Calculated properties

According to HSE06@PBE, MoO₉W₂ (space group No. 65) (-4.5% biaxial (010) strain at constant perpendicular cell length) has a computed direct gap E_g,dir of 2.616 eV. At the LAK level, KNb₂O₆Sc (space group No. 38) (remark: doubtful: it includes the strain energy of another functional's geometry) shows a formation energy from the elements of -2.7 eV atom⁻¹. At the DFT-PBEsol level, SiGe (space group Cm) (+3.6% biaxial strain in the (001) plane, other dimensions held) (remark: doubtful) shows a strain-induced change in total energy of 31.63 meV/atom. At the PET-OMAD-S (machine-learned potential) level, IrPb (space group No. 191) shows a formation energy from the elements of 0.4 eV atom⁻¹. According to DFT-PBE, In2GaPSb2 (space group P3m1) has a cell volume per atom of 31 Å3/atom. At the DFT-PBEsol level, CoGeNiSi (space group No. 25) (-1.5% uniaxial deformation along [100]) shows a N(E) within ~0.4 eV of E_F of 0.434 states/eV per atom, a spin polarization ratio near the Fermi energy of -21.40 %, a maximum local spin moment of 0.486 Bohr magnetons, a strain-induced change in total energy of 0.677 meV/atom and a uniaxial stress (tension positive) of -1.168 GPa. At the rSCAN level, B₂NP (space group No. 187) (P = 3 GPa) shows a direction-averaged hole mass m_h (harmonic mean) of 0.114 m₀. Experimentally, BiFeO3 (rhombohedrally distorted perovskite, R3c) at ambient pressure has an ordered moment of 4.11 μB (single crystal, for Fe). According to DFT-HSE06, BiFeO3 (space group P4mm) (at 3 GPa) has a maximum local spin moment of 4.077 Bohr magnetons. According to DFT-PBEsol, a two-dimensional structure of S₄SnZr has an ionization potential of 6.5 eV. At the DFT-PBE level, NaNbO₆Sb₂ (space group No. 99) (remark: doubtful) shows a direction-averaged hole mass m_h (harmonic mean) of 1.308 m₀. At the DFT-r2SCAN level, InN₃Sc₂ (space group No. 164) (uniaxial ε_[0001] = +2%, ε_⊥ = 0) (remark: without LO-TO splitting) shows a top zone-centre optical mode of 619 cm⁻¹. At the PET-OMat-S (machine-learned potential) level, C₂GaTa (space group No. 186) shows a cell volume per atom of 14 Å3/atom. At the PBE+D3(BJ) level, Ga₂In₂Se₃Te (space group No. 156) (under biaxial strain of -1.5% in the (0001) plane) shows a cell volume per atom of 27 Å3/atom. At the SevenNet-l3i5 (machine-learned potential) level, YSc2In2N5 (space group P-1) shows a transverse elastic wave velocity in the polycrystal of 3.771 km/s and a Θ_D (elastic) of 533.9 K. According to CHGNet 0.3.0+D3(BJ) (machine-learned potential), K₆O₇Si₂ (space group No. 14) (+4.5% biaxial (100) strain at constant perpendicular cell length) has a strain-induced change in total energy of 19.16 meV/atom and an average in-plane normal stress (+ tensile, − compressive) of 3.592 GPa. At the DFT-PBEsol level, AlAs₄In₄P (space group No. 8) (under biaxial strain of -3% in the (010) plane) shows a strain-induced change in total energy of 17.76 meV/atom and an average in-plane normal stress (+ tensile, − compressive) of -3.595 GPa. Measurements on O2Sn (Pbcn) find a band gap of 3.74 eV (film, optical transmission). According to HSE06@PBE, columbite-type O₂Sn has a computed band gap E_g of 3.0 eV. According to DFT-PBEsol, CoNi₃W₈ (space group No. 221) has a computed band gap E_g of 0.0 eV. According to DFT-PBEsol, HfNiGeSi (space group Pmn21) has an a-axis lattice constant of 3.879 Å, a unit cell dimension b of 5.713 Å, a c-axis length of 5.289 Å, a D_calc of 9.575 g/cc, an average nearest-neighbour interatomic distance of 2.435 Å and a shortest Ni nearest-neighbour distance of 2.327 Å. In experiments on unstrained CSi (β (3C), F-43m), the density is 3.21 g/cm³ (293 K). According to DFT-PBEsol, β-CSi (under biaxial strain of +1.5% in the (001) plane) has a D_calc of 3.155 g/cc, an average nearest-neighbour interatomic distance of 1.900 Å, a shortest Si nearest-neighbour distance of 1.900 Å, a largest Si–ligand distance in the first coordination shell of 1.900 Å and a strain along the (001) plane normal of -1.077 %. At the DFT (LDA) level, Al₄HgMn₂Ni (space group No. 47) shows a net spin moment of 0.6 μ_B/atom. According to DFT-PBE, CdMgO₃Zn (space group No. 156) (uniaxial ε_[0001] = +4.5%, ε_⊥ = 0) has an average nearest-neighbour interatomic distance of 2.062 Å, a shortest Cd nearest-neighbour distance of 2.213 Å and a largest Cd–ligand distance in the first coordination shell of 2.295 Å. According to DFT-PBEsol, MnTe (space group No. 194) (remark: doubtful) has a N(E) within ~0.2 eV of E_F of 0.352 states/eV per atom. When Al2O5Si (P-1) is measured, the band gap is 9.4 eV (kyanite, 300 K, normal-incidence specular reflectance). According to HSE06+D4, kyanite (Al₂O₅Si) has a computed direct gap E_g,dir of 7.715 eV. At the DFT-PBEsol level, AlPSe₄ (space group No. 23) shows a direction-averaged hole mass m_h (harmonic mean) of 1.281 m₀. At the DFT-PBEsol level, AlGaP₂ (space group No. 115) (under biaxial strain of -1.2% in the (110) plane) shows a lowest zone-centre optic mode frequency (negative when imaginary) of 113.6 cm⁻¹ and a direction-averaged optical dielectric constant of 9.438. At the HSE06@PBE level, a two-dimensional structure of ClNZr (biaxially strained in plane by -2.4%) shows a computed band gap E_g of 3.4 eV. According to DFT (LDA), NiRu (space group No. 221) has a N(E) within ~0.2 eV of E_F of 1.225 states/eV per atom and a mean carrier speed at the Fermi energy of 3.926 10⁵ m/s. At the HSEsol level, a two-dimensional structure of CuF₂ (in the AgF₂ lattice) shows a maximum local spin moment of 0.811 Bohr magnetons. In the lab, unstrained O5Ta2 (phase not stated) shows a band gap of 3.9 eV. At the HSE06@PBE level, O₅Ta₂ (space group No. 65) (+2% biaxial (100) strain at constant perpendicular cell length) shows a computed band gap E_g of 3.9 eV. According to DFT-PBE, BaHfO₆Ti₂ (space group No. 155) (P = 9 GPa) has a N(E) within ~0.2 eV of E_F of 0.412 states/eV per atom, a spin polarization ratio near the Fermi energy of 34.47 % and a maximum local spin moment of 0.466 Bohr magnetons. Experimentally, Co3S4 (Fd-3m) has a volume of 14.84 Å³/atom (diffraction). According to PET-OMat-S (machine-learned potential), Co3S4 (space group Fd-3m) has a cell volume per atom of 14 Å3/atom.